Computed values

| Formula | Space group | System | Method | Remark | Result | expt. |
|---|---|---|---|---|---|---|
| tetragonal ErBi2O4Cl | P4/mmm | O-site F, growth conditions most conducive to defect formation | r²SCAN with HSE06 band edges | - | energy of defect formation with the Fermi level at the gap centre -0.61 eV | - |
| orthorhombic Na2AuSb | Cmcm | vacant Sb site, growth conditions most conducive to defect formation | r²SCAN+rVV10 with HSE06 band edges | - | defect formation energy ΔHD,q (q = +2, EF = EV) 1.13 eV; defect formation energy ΔHD,q (q = +1, EF = EV) 0.61 eV; defect formation energy ΔHD,q (q = 0, EF = EV) 1.26 eV | - |
| La2MgNiO6 | R-3 | Al on Mg's site | hybrid DFT (HSE06) | further charges may be stable | (+1/0) donor level above the valence band 1.44 eV; (+1/0) donor level below the conduction band 1.23 eV | - |
| trigonal lithium hexafluorohafnate (Li2HfF6) | P-31m | F-site S, growth conditions most conducive to defect formation | r²SCAN with HSE06 band edges | further charges may be stable | energy of defect formation with the Fermi level at the gap centre 2.96 eV | - |
| monoclinic Mg2CdSe3 | Cc | Se interstitial, growth conditions most conducive to defect formation | r²SCAN+rVV10 with HSE06 band edges | - | energy of defect formation with the Fermi level at the gap centre 1.73 eV | - |
| InCr2Se4 | Fd-3m | (100) surface, ending in 2 Se over 2 Cr and, on the other side, ending in In over 2 Se | DFT (r2SCAN) | - | average surface formation energy 0.45 J/m²; mean surface stress (fxx + fyy)/2 (tension positive) 1.8 N/m | - |
| monoclinic TiNbO4 | Cm | (11-1)-oriented surface, O-terminated, with 2 O beneath | DFT (r2SCAN) | - | vacuum work function 4.8 eV | - |
| MnIr1−xPdx (x = 0.25) | P4/mmm | random-alloy phase | DFT (r2SCAN) | - | mean separation between nearest-neighbor manganese and iridium atoms 2.66 Å; mean separation between nearest-neighbor manganese and palladium atoms 2.68 Å; mean nearest-neighbour Ir–Ir distance 2.75 Å; mean separation between nearest-neighbor iridium and palladium atoms 2.78 Å; mean nearest-neighbour Pd–Pd distance 2.77 Å | - |
| diamond cubic elemental silicon | Fd-3m | Ge–Co complex (Ge_Si–Co_i) | hybrid DFT (HSE06) | shallow levels aren't counted | charge state with the lowest formation energy at every EF in the gap 1 e | - |
| Cd5TeS4 | I-4m2 | F on S's site, site 4f at 0 0.5 0.05 | hybrid DFT (HSE06) | - | (+1/0) donor level above the valence band 1.36 eV; (+1/0) donor level below the conduction band 0.02 eV | - |
| W2MoSe2S4 | P-6m2 | Sm on W's site | r²SCAN+rVV10 with HSE06 band edges | further charges may be stable; 4f levels left out | (0/-1) acceptor level above the valence band 0.28 eV; (0/-1) acceptor level below the conduction band 1.20 eV | - |
| Zr5ZnSn1.5Sb1.5 | P63/mcm | random-alloy phase | DFT (r2SCAN) | - | volume 21 Å³/atom | - |
| rhombohedral BiSc(BO3)2 | R-3 | Bi-site Pb | r²SCAN with HSE06 band edges | - | (+1/0) donor level above the valence band 1.22 eV; (+1/0) donor level below the conduction band 3.91 eV; (0/-1) acceptor level above the valence band 1.38 eV; (0/-1) acceptor level below the conduction band 3.75 eV | - |
| La2SiO4Se | Pbcm | F on O's site, site 8e at 0.23 0.58 0.03 | hybrid DFT (HSE06) | - | (+1/-1) transition level above the valence band 2.57 eV; (+1/-1) transition level below the conduction band 1.18 eV | - |
| rhombohedral YCo3 | R-3m | (10-11)-oriented surface, terminated by a half layer of Y, with Co beneath | DFT (r2SCAN) | - | vacuum work function 2.9 eV | - |
| triclinic Ca2CoRhO6 | P-1 | (010)-oriented surface, Ca-terminated, with O beneath and, on the other side, O-terminated, with Rh beneath | DFT (r2SCAN) | - | average surface formation energy 1.42 J/m²; mean surface stress (fxx + fyy)/2 (tension positive) 0.0 N/m | - |
| rhombohedral PbPtF6 | R-3m | (11-20)-oriented surface, terminated by 2 F, with PbPtF2 beneath, from the bulk band edges | DFT (r2SCAN) | - | ionization energy 8.5 eV | - |
| cubic rubidium closo-dodecaborate (Rb2B12H12) | Fm-3 | (331)-oriented surface, terminated by H (out of BH), with H (out of BH2), BH (out of B2H), H (out of BH), B (out of BH), B (out of B2H), B, RbH, BH (out of BH2), BH, B (out of BH) and BH2 beneath | DFT (r2SCAN) | - | offset of occupied surface levels above the VB edge 0.41 eV; mean of the two principal surface stresses (tension positive) 0.1 N/m | - |
| Mg6GaGe2 | Immm | (011) surface, ending in Mg over Ge, Mg, Mg and Ga | DFT (r2SCAN) | - | mean of the two principal surface stresses (tension positive) -0.3 N/m | - |
| tetragonal Y2MnZnC | P4/mmm | (001)-oriented surface, terminated by a half layer of MnZn, with Y2C beneath | DFT (r2SCAN) | - | vacuum work function 3.7 eV | - |
| ZnInF3 | Cmcm | (010) surface, ending in In over 2 F, from the bulk band edges | hybrid DFT (HSE06) | - | ionization energy 4.5 eV | - |
| orthorhombic molybdic oxide (MoO3) | Cmcm | - | r²SCAN+rVV10 | - | volume 12 Å³/atom | MoO3 (Pnma): volume 12.69 Å³/atom (diffraction) |
| orthorhombic Sr2CaP2 | Ibam | Sr-site Li, growth conditions most conducive to defect formation | r²SCAN+rVV10 with HSE06 band edges | - | defect formation energy ΔHD,q (q = +1, EF = EV) 1.70 eV; defect formation energy ΔHD,q (q = -1, EF = EV) 2.52 eV | - |
| rhombohedral CsGdS2 | R-3m | (10-11)-oriented surface, terminated by a half layer of Cs, with S beneath, from the bulk band edges | r²SCAN+rVV10 | - | ionization energy 4.3 eV | - |
| wurtzite gallium(III) nitride | - | Li–Si complex (Li_Ga–Si_Ga) | DFT (r2SCAN) | - | (+1/0) donor level above the valence band -0.06 eV; (0/-1) acceptor level above the valence band 0.35 eV | - |
| ZnGexSi1−xP2 (x = 0.75) | I-42d | random-alloy phase | hybrid DFT (HSE06) | - | Eg to the CB edge at the BZ-boundary k-point (0.5, 0.5, 0) 2.20 eV | - |
| YCuOSe | P4/nmm | N on O's site, in the growth that favours it most | r²SCAN with HSE06 band edges | - | energy of defect formation with the Fermi level at the gap centre 1.64 eV | - |
| tetragonal SrMg3TiN4 | I41/a | vacant Sr site, growth conditions most conducive to defect formation | r²SCAN with HSE06 band edges | - | defect formation energy ΔHD,q (q = +3, EF = EV) 3.96 eV; defect formation energy ΔHD,q (q = -2, EF = EV) 6.03 eV | - |
| 4H-carborundum | - | Al–Si complex (Al_Si–Si_C) | hybrid DFT (HSE06) | - | binding energy (Fermi energy at mid-gap, positive means attraction) -0.41 eV; binding energy (Fermi energy at the conduction band edge, positive means attraction) -0.41 eV; binding energy (neutral defects, positive means attraction) 0.87 eV | - |
| Ruddlesden-Popper distrontium iridium tetroxide | - | cobalt dissolved at low concentration | DFT (r2SCAN) | it replaces Ir; with a chemical potential of -0.06 eV for the replaced atom | E_sol relative to the pure solute element -1.11 eV | - |
| ZB gallium(III) arsenide | - | In–H complex (In_Ga–H_i) | hybrid DFT (HSE06) | shallow levels aren't counted | highest stable q 1 e; lowest stable charge state q_min -1 e | - |
| monoclinic ordered Hf0.5Zr0.5O2 | Pc | La–W complex (La_Zr–W_Hf), compositionally ordered alloy | hybrid DFT (HSE06) | some electrons of La_Zr–W_Hf(-5) may be the host's own; La_Zr–W_Hf(-5) may not be converged | net spin moment at charge -5 0 μB | - |